Simulation summary

With phonons at Γ and the response to a field (r2SCAN), we obtain for rhombohedral LaGaTe2 (space group R-3m) (temperature: 900, bands: hse06, carriers: electrons, doping: 19) a static permittivity, as AMSET was given it of 28.3 and a polar phonon's effective energy of 16 meV.
With r2SCAN's bands fitted to HSE06's (with spin-orbit coupling), we obtain for GaP a band gap of the bands used, in HSE06 with spin-orbit coupling of 2.25 eV.
With HSE06, we obtain for orthorhombic KGeON (space group Pca2_1) a calculated band gap of 4.47 eV.
Calculations on ZrGe2O6 (space group P42/mnm) (temperature: 900, bands: hse06, carriers: holes, doping: 19) with r2SCAN's bands fitted to HSE06's (with spin-orbit coupling) yield a band gap of the bands used, in HSE06 with spin-orbit coupling of 4.46 eV.
Calculations on the (101) surface of RuCu2Ga7 (space group P4/mnc) with r2SCAN yield a work function of 4.19 eV.
Calculations on hexagonal LaHg2 (space group P6/mmm) with rev-vdW-DF2 yield a volume of 26.0 Å³/atom. Measurements on it find a volume of 25.83 Å³/atom (diffraction).
Calculations on orthorhombic Sc3Cu4Ge4 (space group Immm) with r2SCAN yield a shear modulus of 72 GPa.
Calculations on Mn3Al5 (space group I4/mmm) with r2SCAN, with independent particles yield a film's extinction coefficient k at 193 nm of 2.56 and a film's refractive index n at 193 nm of 1.21.
With the Bethe-Salpeter equation (on r2SCAN's bands, from G0W0's gap), we obtain for (CH9N6)(C2H3O2N6) (space group P-1) a calculated photon energy of the first bright exciton (counted from G0W0's gap) of 4.96 eV.
Calculations on B2O3-I with r2SCAN, of the electrons alone, at long wavelengths yield a birefringence of 0.018 and a refractive index of 1.640. Experimentally, it has a size of the birefringence of 0.033 (hexagonal) and a refractive index of 1.648 (hexagonal, at 589 nm).
With r2SCAN, we obtain for the (011) surface of YFe5B2 (space group Immm) a surface energy of 2.48 J/m2.
With r2SCAN, we obtain for the (110) orthorhombic La3BiTe2 surface (space group Cmmm) a surface energy of 0.63 J/m2.
With r2SCAN+rVV10, we obtain for rhombohedral BiSb3Te3 (space group R3m) a net magnetic moment of 0.00 μB/atom.
With r2SCAN, we obtain for orthorhombic TiNi4Zn3 (space group Pmma) a calculated band gap of 0.00 eV.
Calculations on tetragonal TlYSe4 (space group P4/nbm) with r2SCAN yield a net magnetic moment of 0.00 μB/atom.
Calculations on orthorhombic InAsSe (space group Pnma) with strained cells' levels (r2SCAN, without spin-orbit coupling) yield an electrons' deformation potential of 3.1 eV.
With r2SCAN+rVV10, we obtain for rhombohedral ordered Hg0.8Zn0.2Te (space group R3m) a shear modulus of 15 GPa and a Young's modulus of 39 GPa.
Calculations on cubic Cs2MgInBr6 (space group Fm-3m) with r2SCAN+rVV10 yield a plasma frequency along a of 1.78 eV, a plasma frequency along b of 1.78 eV, a plasma frequency along c of 1.78 eV and a highest plasma frequency of any direction of 1.78 eV.
With r2SCAN+U, we obtain for MgFeO(BO3) (space group Pnma) a shear modulus of 76 GPa and a Young's modulus of 196 GPa.
With r2SCAN, we obtain for the (12-32) surface of Ta3Nb3Sn2 (space group R32) a surface energy of 2.04 J/m2.
Calculations on Zn3TeSe2 (space group Cc) with DD-r2SCANH with spin-orbit coupling yield a calculated band gap of 2.37 eV.
With PBE0, we obtain for trigonal Li2PbF6 (space group P-31m) a calculated least direct gap of 6.42 eV, a density of 5.40 g/cm³ and an energy above competing phases of -39 meV/atom.
With Boltzmann equation in r2SCAN+rVV10, we obtain for SnSbTe3 (space group P21/m) a share of the lattice thermal conductivity that is tunnelling between modes at 300 K by the Boltzmann equation in r2SCAN of 6.78 % and a mean width of the phonons, as a share of their frequency, at 300 K by the Boltzmann equation in r2SCAN of 2.04 %.
Calculations on tetragonal LaCu2Ge2 (space group I4/mmm) with r2SCAN yield a formation energy of -0.61 eV/atom.